Calculations on K8Sc4In4PO15 in Cm with r²SCAN+rVV10 yield a maximum site-projected spin moment of 0.491 μB.
With r²SCAN+D3(BJ), we obtain for PbMn2I6 in C2/m a maximum site-projected spin moment of 4.648 μB.
Calculations on MnNiF6 in R-3 with LDA+U yield a maximum site-projected spin moment of 2.883 μB.
Calculations on Mn4Al13Si4 in I-4m2 with r²SCAN (remark: doubtful: the run may have ended in a false, metastable or unconverged electronic or spin state) yield a maximum site-projected spin moment of 0.697 μB.
With HSE06, we obtain for trirutile WV2O6 (001) (12.9 Å slab) a maximum site-projected spin moment of 1.550 μB.
With r²SCAN, we obtain for K2MnI5 (100) in I4mm (12.5 Å slab) a maximum site-projected spin moment of 4.174 μB.
With r²SCAN+D3(BJ), we obtain for an ultrathin sheet of AgCoCl3 in Cmc21 (2-layer-thick film) (remark: not the ground state) a maximum site-projected spin moment of 2.546 μB.
With r²SCAN, we obtain for a neutral As monovacancy in Cs4Au2AsBi in Amm2 (calculated in a cell of 32 atoms) a maximum site-projected spin moment of 0.042 μB.
With r²SCAN, we obtain for VNbO4 (001) in I41/a (10.1 Å slab) a maximum site-projected spin moment of 1.618 μB.
With PBEsol+SOC, we obtain for cerous bromide in P63/m a maximum site-projected spin moment of 0.925 μB and a largest single-atom μ_orb (magnitude) of 0.872 μB.
With HSE06+D3(BJ), we obtain for Bi substituting for Mo (site 2 of 3) in WMo3S7Te in Pm (1 in 12) a maximum site-projected spin moment of 0.233 μB.
Calculations on a (0001) film of Ba2NiF6 (about 9 Å thick (on the ordered crystal's own axes), with Pb for the outermost Ba) with HISS yield a maximum site-projected spin moment of 1.785 μB.
In the lab, CrCl3 (R-3) shows an ordered moment of 2.86 μB (for Cr, at 5.5 K, by neutron diffraction, on a single crystal). Calculations on rhombohedral chromic chloride with r²SCAN+rVV10 yield a maximum site-projected spin moment of 2.955 μB.
With SCAN, we obtain for Na2MnSiSe4 in P-4 a maximum site-projected spin moment of 4.368 μB.
Calculations on a sheet of Fe2NiTe2 with HSE06 yield a maximum site-projected spin moment of 3.089 μB, a density of states N(E) averaged over approximately EF ± 0.4 eV of 0.314 states/eV per atom and a spin polarisation in the vicinity of the Fermi level of -15.42 %.
With LDA, we obtain for Ag replacing Ni (site 1 of 4) in FeNi7 in P-6m2 (doped with 3.57% silver) a maximum site-projected spin moment of 2.357 μB.
Calculations on KSmPdO3 in C2/m with PBEsol yield a maximum site-projected spin moment of 5.035 μB.
With PBEsol, we obtain for zircon-type EuCrO4 (100) (7.3 Å slab) a maximum site-projected spin moment of 6.414 μB.
Calculations on YZrCo2 (110) in P4/mmm (4.5 Å slab) with LDA yield a maximum site-projected spin moment of 0.000 μB.
With PBEsol, we obtain for YCo2P2 (100) in P4/nmm (7.7 Å slab) (remark: doubtful) a maximum site-projected spin moment of 0.000 μB.
Calculations on Tl2VCl3F3 in Fmm2 with PBEsol yield a maximum site-projected spin moment of 0.923 μB.
Calculations on MoZnInF6 (11-20) in P312 (5.5 Å slab) with HSE06 yield a maximum site-projected spin moment of 1.855 μB.
With r²SCAN+rVV10, we obtain for La2ScFeO6 in P-1 (remark: not the ground state) a maximum site-projected spin moment of 4.051 μB.
Calculations on Sc4VFe3O12 in P-1 with HSE06 yield a maximum site-projected spin moment of 4.146 μB.